Computed values

[PBEsol] SrCaNI in R3̄m: bulk modulus = 51 GPa
[r2SCAN] MnAu2Ga in Fm-3m, +2.4% uniaxial strain along [110], other dimensions held (remark: without LO-TO splitting): highest zone-center phonon = 159 cm⁻¹
[r²SCAN+D3(BJ)-ATM] Cu₂InAlSe₃S in P1: electron effective mass = 0.13 electron masses
[HSE06] Rb₃BAs₂ in C2/c, at 1.5 GPa (remark: without LO-TO splitting): highest zone-center phonon = 1010 cm⁻¹
[r2SCAN] TaRuNiCu in Pmmm: density of states within about 0.2 eV of the Fermi level = 0.223 states/eV per atom, mean Fermi velocity = 3.815 10⁵ m/s
[MACE-MPA-0+D3(BJ) (machine-learned potential)] As4Se3 in R-3m: lowest optical phonon at the zone centre (negative if imaginary) = 50.41 cm⁻¹
[r2SCAN] In₂SbSe in P4/mmm: formation energy = -0.36 eV per atom
[HSE06] TiTe₃ in P4/mmm (remark: without LO-TO splitting): highest zone-center phonon = 174 cm⁻¹
[HSE03] Co₂ZrGe₂ in I4/mmm, +1.6% biaxial strain in the (110) plane, other dimensions held: density of states within about 0.2 eV of the Fermi level = 0.371 states/eV per atom, energy relative to the unstrained cell = 9.608 meV/atom, mean in-plane stress, positive in tension = 6.436 GPa
[r2SCAN] Cs₃AgO in P6₃/mmc: mean electronic relative permittivity = 4.747, long-wavelength refractive index (mean over directions) = 2.179
[Stillinger-Weber (force field)] CdHgZn₂S₄ in Cm (remark: without LO-TO splitting): highest zone-center phonon = 448 cm⁻¹
[r²SCAN+D3(BJ)+SOC] Mg₃CuZn₂ in P4/mmm: volume = 16.1 Å³ per atom
[MS-PBEl] BaPBiO₆ in P312: electron effective mass = 0.50 electron masses
[PBEsol] ordered KBr₀.₇₅Cl₀.₂₅ in Imm2: bulk modulus = 12 GPa
[HSE06] α-AgGaO2 in R-3m, -2% biaxial strain in the (0001) plane: computed band gap = 2.03 eV; vs experiment: unstrained AgGaO2 (α, R-3m): band gap = 2.4 eV
[r²SCAN+D4+SOC] Cd4Hg4S7Se in P3m1: computed smallest direct gap = 0.395 eV
[r2SCAN] ilmenite CdSnO₃, -1.5% uniaxial strain along [11-20]: lowest optical phonon at the zone centre (negative if imaginary) = 108.9 cm⁻¹, mean electronic relative permittivity = 4.309, long-wavelength refractive index (mean over directions) = 2.076
[PBEsol] CsAcTe₂ in P6₃/mmc: bulk modulus = 25 GPa
[PET-OMat-S (machine-learned potential)] Heusler HfPd₂In (remark: without LO-TO splitting): highest zone-center phonon = 146 cm⁻¹
[rev-vdW-DF2] Ti₄SiCN₂ in Pmm2, on the lattice of Mo4SiCN2: density of states within about 0.2 eV of the Fermi level = 0.545 states/eV per atom
[HSE06] ordered Cd₀.₈Hg₀.₂Te in R3m, +4.5% shear strain between [11-20] and [0001]: computed smallest direct gap = 0.923 eV, energy relative to the unstrained cell = 2.913 meV/atom, shear stress = 0.587 GPa; vs experiment: unstrained Cd0.8Hg0.2Te (alloy, F-43m): band gap = 1.05 eV (300 K, optical transmission)
[PBEsol] ZnGa in R-3m: computed band gap = 0.00 eV
[SevenNet-l3i5 (machine-learned potential)] Y₃PS₂ in Immm: shear modulus (Hill average) = 41.12 GPa, Young's modulus (Hill average) = 106.7 GPa, Poisson's ratio (Hill average) = 0.297, longitudinal speed of sound in a polycrystal = 5.586 km/s, transverse speed of sound in a polycrystal = 3.002 km/s, elastic Debye temperature = 356.4 K
[TM] RuNiIr in I4mm: formation energy = 0.06 eV per atom